Calculated properties

With DFT-HSE06, we obtain for CdMnTe<sub>2</sub> in Pmm2, #25 (remark: not the ground state) a calculated energy band gap of 1.59 eV. As measured, CdMnTe2 (alloy, F-43m) has a band gap of 2.2 eV (293 K, optical absorption edge).
Calculations on K<sub>2</sub>Mg<sub>2</sub>Si<sub>2</sub>O<sub>7</sub> in P-31m, #162 with DFT-HSE06 yield a calculated energy band gap of 6.98 eV.
With DFT-PBEsol, we obtain for ordered In<sub>0.5</sub>Al<sub>0.5</sub>Ge in P4/mmm, #123 (on the lattice of InAlSn2) a calculated energy band gap of 0.00 eV.
Calculations on ordered Ta<sub>0.5</sub>Nb<sub>0.5</sub>As<sub>2</sub> in Cm, #8 (+3% uniaxial strain along [001], other dimensions held) with HISS+SOC (remark: doubtful: so small a gap may close between the k-points) yield a calculated energy band gap of 0.06 eV.
Calculations on ordered Mg<sub>0.5</sub>Zn<sub>0.5</sub>O in P-4m2, #115 (+2% biaxial strain in the (001) plane) with B3LYP yield a calculated energy band gap of 3.86 eV. When Mg0.5Zn0.5O (alloy, P63mc) is measured, the band gap is 4.5 eV (film).
Calculations on K<sub>2</sub>ZnSnTe<sub>4</sub> in I-42m, #121 with DFT-HSE06 yield a calculated energy band gap of 1.36 eV.
With DD-r²SCANH, we obtain for ordered Ba<sub>2</sub>PI<sub>0.5</sub>Br<sub>0.5</sub> in P2/m, #10 a calculated energy band gap of 2.49 eV.
Calculations on Ta<sub>5</sub>Mo<sub>2</sub> in R-3m, #166 with PBEsol+DMFT yield a calculated energy band gap of 0.00 eV.
Calculations on β-Si<sub>3</sub>N<sub>4</sub> with DFT-HSE06 yield a calculated energy band gap of 5.79 eV. In experiments on Si3N4 (amorphous), the band gap is 5.0 eV (stoichiometric).
With DFT-HSE06, we obtain for MgH<sub>4</sub>O<sub>2</sub>Br<sub>2</sub> in C2/m, #12 a calculated energy band gap of 5.86 eV.
Calculations on SrVF<sub>6</sub> in R-3m, #166 with AM05 yield a calculated energy band gap of 0.00 eV.
With DFT-HSE06, we obtain for Si<sub>3</sub>Ge<sub>2</sub>Sn in Imm2, #44 a calculated energy band gap of 0.85 eV.
Calculations on AuCuSb<sub>2</sub> in Amm2, #38 with DFT-HSE06 yield a calculated energy band gap of 0.00 eV.
Calculations on Br₃CdCl₃RbSb in P1, no. 1 (-0.8% uniaxial deformation along [100]) with DFT-HSE06 yield a calculated energy band gap of 3.95 eV.
Calculations on Mg6S2Te3Se in P1 with DFT (LDA) yield a calculated energy band gap of 2.25 eV.
With DFT-HSE06, we obtain for GaNbF6 in Fm-3m a calculated energy band gap of 4.68 eV.
With sX-LDA, we obtain for ordered Hg<sub>0.375</sub>Cd<sub>0.625</sub>S<sub>0.625</sub>Se<sub>0.375</sub> in P3m1, #156 a calculated energy band gap of 0.54 eV.
With HSEsol, we obtain for CsZn₄P₃ in P4/mmm, No. 123 (+2.4% uniaxial deformation along [001]) a calculated energy band gap of 0.92 eV.
Calculations on Mo<sub>2</sub>NiRh in Pmm2, #25 with DFT-HSE06 yield a calculated energy band gap of 0.00 eV.
Calculations on Bi<sub>2</sub>O<sub>2</sub>Se in I4/mmm, #139 (+1.2% shear strain between [100] and [001]) with optB88-vdW yield a calculated energy band gap of 0.35 eV.
Calculations on MgNb<sub>2</sub>O<sub>6</sub> in C2/m, #12 with HSE12s+SOC (remark: doubtful: the cells may differ in a second way, such as a distortion that only some of them made, so their differences needn't come from the stated change) yield a calculated energy band gap of 5.94 eV. Measurements on MgNb2O6 (Pbcn) find an optical gap of 4.2 eV (single crystal, 15 K, optical absorption edge).
With DFT-HSE06, we obtain for RbMgRhH<sub>6</sub> in F-43m, #216 a calculated energy band gap of 4.26 eV.
Calculations on HfZr2Se3S3 in P1 with HISS yield a calculated energy band gap of 1.67 eV.
Calculations on PbCd<sub>4</sub>SeTe<sub>4</sub> in I4/mmm, #139 with LDA (VWN) yield a calculated energy band gap of 0.00 eV.
Calculations on Al<sub>3</sub>BNP<sub>3</sub> in Cm, #8 with evGW@r²SCAN yield a calculated energy band gap of 1.43 eV.
With DFT-PBEsol, we obtain for WIr2Si2 in P-3m1 a calculated energy band gap of 0.00 eV.
With DFT-HSE06, we obtain for Cs<sub>2</sub>BaCaZnSe<sub>4</sub> in Cm, #8 (+3% biaxial strain in the (010) plane) a calculated energy band gap of 2.50 eV.
With DFT-HSE06, we obtain for ordered Ga<sub>0.5</sub>Al<sub>0.5</sub>P<sub>0.5</sub>As<sub>0.5</sub> in R3m, #160 a calculated energy band gap of 2.12 eV.
With RS-DDH, we obtain for AlBN<sub>2</sub> in P-4m2, #115 (+0.75% shear strain between [100] and [001]) a calculated energy band gap of 4.81 eV.
Calculations on ordered Ba<sub>0.5</sub>Sr<sub>0.5</sub>Ag<sub>2</sub>GeSi in Amm2, #38 (+3% biaxial strain in the (001) plane) with DFT-HSE06 yield a calculated energy band gap of 0.00 eV.
Calculations on LaYCu<sub>2</sub>In<sub>6</sub> in Amm2, #38 with DFT-HSE06 yield a calculated energy band gap of 0.00 eV.
Calculations on Rb<sub>2</sub>KTlI<sub>4</sub> in P2/m, #10 with WC yield a calculated energy band gap of 3.39 eV.